First-principles data

Calculations on Ag2F3 (space group R-3c) with DFT (r2SCAN) yield a formation energy of -1.2 eV/atom. Calculations on TaReS₂Te₂ (space group P3m1) (+0.75% biaxial strain parallel to (0001)) with DFT-PBE yield a density of states within about 0.2 eV of the Fermi level of 0.839 states/eV per atom. With PET-MAD-S 1.6 (machine-learned potential), we obtain for Ca₄AlBi (space group P4mm) (remark: without LO-TO splitting) a highest zone-center phonon of 229 cm-1. Calculations on Mg3ZnO4 (space group P4/mmm) (-3% uniaxial strain along [001]) with DFT (r2SCAN) yield a computed band gap of 3.9 eV. Calculations on Pr₄Ir₇Ni₃C₄ (space group R3̄m) with DFT-PBE yield a volume of 15 Å³/atom. Calculations on Mg₂ZnO₃ (space group Immm) (-1% biaxial strain parallel to (010)) with GLLB-SC yield a computed band gap of 5.1 eV. Calculations on nickel trialuminide (space group Imm2) with DFT-PBE yield a volume of 15 Å³/atom. With DFT (LDA), we obtain for Pb₃SSe₂ (space group C2/m) a computed band gap of 0.0 eV. With DFT-PBEsol, we obtain for Sr₂ZrSnO₆ (space group I4/m) a lattice constant a of 5.720 Å, a lattice constant c of 8.258 Å, a density of 5.915 g/cm³, a mean distance to the nearest neighbour of 2.169 Å, a shortest distance from Zr to its first shell of neighbours of 2.071 Å and a longest distance from Zr to its first shell of neighbours of 2.078 Å. Calculations on a two-dimensional structure of SnPtS₄ (+1% uniaxial strain along the shortest lattice vector) with hybrid DFT (HSE06) yield an electron affinity of 4.6 eV. With DFT-PBE, we obtain for FePt (space group Pm-3m) (remark: not the ground state) a magnetic moment of 1.7 μB/atom. In the lab, FePt (P4/mmm) shows a saturation moment per atom of 1.7 μB (magnetization). With DFT (LDA), we obtain for WPt (space group Pmma) (-1% biaxial strain parallel to (100)) a density of states within about 0.2 eV of the Fermi level of 0.643 states/eV per atom, a mean Fermi velocity of 4.099 10⁵ m/s, an energy relative to the unstrained cell of 6.775 meV/atom and a mean in-plane stress, positive in tension of -7.457 GPa.